Calculated properties

monoclinic Ga₂S₃ by DFT-HSE06 => energy of formation -0.77 eV per atom [observed: formation enthalpy = -516 kJ/mol (298 K, thermochemical tables)]
Pt₂Co₅Rh₃Ni₆ [C2] by DFT-PBEsol => energy of formation 0.02 eV per atom